Simulation summary

| compound | space group | theory | mean atomic volume [A^3/atom] | lab value |
|---|---|---|---|---|
| cubic tin(IV) oxide | No. 227 | PBEsol+SOC | 28.8 | SnO2 (P42/mnm): volume 11.91 Å³/atom (diffraction) |
| cubic Ta₂ReRu | No. 225 | MS2 | 15.7 | - |